Computed values

* O<sub>12</sub>Sc<sub>6</sub>W [R-3], using the Ti<sub>6</sub>WO<sub>12</sub> cell parameters: MACE-MPA-0 (machine-learned potential) (remark: without LO-TO splitting) top optical phonon 919 cm⁻¹
* Ge<sub>3</sub>Ti [I4/mmm]: DFT (PBEsol) (remark: without LO-TO splitting) top optical phonon 216 cm⁻¹
* Bi<sub>2</sub>O<sub>7</sub>Sr<sub>2</sub> [Imma], (010) in-plane biaxial strain of -1%: DFT (r2SCAN) energy relative to the unstrained cell 1.900 meV/atom, mean in-plane stress, positive in tension -2.021 GPa
* FePd2Cu [P4/mmm], +0.75% uniaxial strain along [001]: MACE-MPA-0 (machine-learned potential) (remark: without LO-TO splitting) top optical phonon 225 cm⁻¹
* Mg<sub>2</sub>Pd<sub>3</sub>Sb [P-3m1], (0001) in-plane biaxial strain of -2.4%: hybrid DFT (HSE06) (remark: without LO-TO splitting) top optical phonon 278 cm⁻¹
* rutile molybdenum dioxide [P4<sub>2</sub>/mnm]: hybrid DFT (HSE06) (remark: without LO-TO splitting) top optical phonon 580 cm⁻¹ [experimental value: MoO2 (monoclinic, P21/c): highest zone-centre phonon = 740 cm⁻¹ (film, Raman spectroscopy)]
* PdCuAsO [P4/nmm]: hybrid DFT (HSE06) density of states within about 0.2 eV of the Fermi level 0.417 states/eV per atom
* AgHgLiS<sub>4</sub>Si [I-4]: PBEsol+D3(BJ) energy of formation -0.7 eV per atom
* CuTa<sub>2</sub>W<sub>2</sub> [I4/mmm]: optB88-vdW density of states within about 0.2 eV of the Fermi level 0.626 states/eV per atom
* RhV [Cmmm], (100) in-plane biaxial strain of +1.5%: TM density of states within about 0.2 eV of the Fermi level 0.706 states/eV per atom, mean Fermi velocity 2.651 10⁵ m/s, energy relative to the unstrained cell 5.655 meV/atom, mean in-plane stress, positive in tension 4.988 GPa
* TaCo3Al2 [P4/mmm]: PET-OMat-S (machine-learned potential) volume 12 Å³ per atom
* C<sub>2</sub>H<sub>6</sub>Zn [P2<sub>1</sub>/c]: rVV10 lowest optical phonon at the zone centre (negative if imaginary) 23.17 cm⁻¹
* CdMgMoO<sub>6</sub>Zn [R3]: EV93 mean electronic relative permittivity 5.380, long-wavelength refractive index (mean over directions) 2.319, birefringence (extraordinary less ordinary index) -0.044
* C<sub>3</sub>Ta<sub>3</sub>W<sub>2</sub>Zr [P3m1]: r2SCAN+rVV10 volume 14 Å³ per atom
* GaMn [Cmcm]: WC density of states within about 0.2 eV of the Fermi level 0.727 states/eV per atom, mean Fermi velocity 3.563 10⁵ m/s, spin polarisation near the Fermi level -21.47 %, largest spin moment on one atom 2.836 μB
* Cs<sub>3</sub>Li<sub>3</sub>Sb<sub>2</sub> [R-3m]: SCAN+rVV10 mean electron mass 0.22 electron masses
* Cd<sub>2</sub>HgS<sub>3</sub> [P6<sub>3</sub>mc]: r2SCAN+D4 volume 25 Å³ per atom
* MnPd5P [P4/mmm], on the lattice of MnNi5P: DFT (PBEsol) lowest optical phonon at the zone centre (negative if imaginary) 146.4 cm⁻¹
* Al<sub>3</sub>PtZr<sub>2</sub> [Cmmm]: hybrid DFT (HSE06) volume 18 Å³ per atom
* InIrS [Pmn2<sub>1</sub>]: PET-OMat-S (machine-learned potential) energy of formation -0.3 eV per atom
* PdV<sub>5</sub> [Cmmm]: r2SCAN+SOC density of states within about 0.2 eV of the Fermi level 0.857 states/eV per atom
* NbSc<sub>4</sub>Te<sub>4</sub> [C2/m]: OFR2 (remark: doubtful: it includes the strain energy of another functional's geometry) energy of formation -0.9 eV per atom
* Ag<sub>3</sub>La<sub>4</sub>Pd [P4/mmm]: DFT (PBEsol) (remark: without LO-TO splitting) top optical phonon 108 cm⁻¹
* Al<sub>2</sub>NiTi [Cmcm], using the ScNiAl<sub>2</sub> cell parameters: BEEF-vdW density of states within about 0.2 eV of the Fermi level 0.752 states/eV per atom
* Ag<sub>2</sub>CdSSe<sub>3</sub>Si [Cm], (001) biaxial strain, ε<sub>∥</sub> = +2%, ε<sub>⊥</sub> = 0: TASK computed band gap 1.6 eV
* O<sub>8</sub>SnSrV<sub>2</sub> [P-3m1], (11-20) in-plane biaxial strain of -4.5%: DFT (PBEsol) (remark: without LO-TO splitting) top optical phonon 980 cm⁻¹
* BeCdZn2Te4 [P-4m2]: DFT (r2SCAN) volume 29 Å³ per atom
* Be<sub>3</sub>MgS<sub>3</sub>Se [P3m1]: BLYP+U volume 18 Å³ per atom
* AlIrLiZr [F-43m], using the ZrIrCuAl cell parameters: DFT (r2SCAN) (remark: without LO-TO splitting) top optical phonon 424 cm⁻¹
* Cu<sub>4</sub>InMg [F-43m]: DFT (PBEsol) energy of formation -0.1 eV per atom
* NbAs [I41md], +5.4% shear strain between [100] and [001]: DFT-LDA (remark: without LO-TO splitting) top optical phonon 288 cm⁻¹ [experimental value: unstrained NbAs (non-centrosymmetric body-centred tetragonal (NbAs type), I41md): highest zone-centre phonon = 268.2 cm⁻¹ (single crystal, 300 K, polarized micro-Raman)]
* BaCaSe<sub>4</sub>Sr<sub>2</sub> [Cmmm]: SCAN (remark: doubtful: it includes the strain energy of another functional's geometry) energy of mixing from Ba3CaSe4 and Sr3CaSe4 in the Cmmm structure -2.28 meV/atom